DFT (PBEsol) run on V4GaS8 (F-43m), -0.8% biaxial strain in the (110) plane finished: average volume per atom = 16.7 A^3/atom; vs measured: unstrained V4GaS8 (F-43m): volume = 17.34 Å³/atom (diffraction)
DFT (PBEsol) run on NaAgO2 (C2/m), +3% shear strain between [010] and [100] finished: lowest optical phonon frequency at Γ (imaginary shown as negative) = 131.3 cm⁻¹
DFT (PBE) run on Sn (Pm-3m) finished: average volume per atom = 29.2 A^3/atom; vs measured: Sn (I41/amd): volume = 27.06 Å³/atom (298 K, diffraction)
DFT-LDA run on wurtzite AlAs (P63mc) (remark: without LO-TO splitting) finished: ω_max(Γ) = 366 cm⁻¹; vs measured: AlAs (zinc blende, F-43m): highest zone-centre phonon = 363 cm⁻¹ (Raman)
r2SCAN meta-GGA run on baddeleyite-type HfO2 (remark: doubtful: it includes the strain energy of another functional's geometry) finished: heat of formation = -3.80 eV atom⁻¹; vs measured: formation enthalpy = -1145 kJ/mol (monoclinic)
DFT (PBEsol) run on ZrNF (F-43m, No. 216), +0.5% uniaxial strain parallel to [001] finished: lowest optical phonon frequency at Γ (imaginary shown as negative) = 255.2 cm⁻¹, average ε_∞ = 6.838
MACE-MPA-0 (machine-learned potential) run on Ag2S (Pn-3m) finished: average volume per atom = 27.2 A^3/atom; vs measured: Ag2S (P21/c): volume = 18.90 Å³/atom (diffraction)
DFT-LDA run on GeSi2C2 (R3m, No. 160) finished: DOS within ~0.2 eV of E_F = 0.213 states/eV per atom
WC run on CuCoPtNi (Pmmm, No. 47) finished: DOS within ~0.2 eV of E_F = 1.342 states/eV per atom, spin polarisation near the Fermi level = -63.20 %, maximum atom-resolved spin moment = 1.796 Bohr magnetons
r2SCAN meta-GGA run on CoPt2NiAl4 (Amm2), +3% biaxial strain in the (001) plane finished: DOS within ~0.2 eV of E_F = 0.510 states/eV per atom, E_strain = 21.09 meV atom⁻¹, average in-plane stress (tensile positive) = 8.218 GPa
SevenNet-0+D3(BJ) (machine-learned potential) run on Hf2SiGeO8 (Imm2) finished: average volume per atom = 10.6 A^3/atom
r2SCAN+rVV10 run on Sb4SeTe5 (Cm) (remark: doubtful: it includes the strain energy of another functional's geometry) finished: heat of formation = -0.11 eV atom⁻¹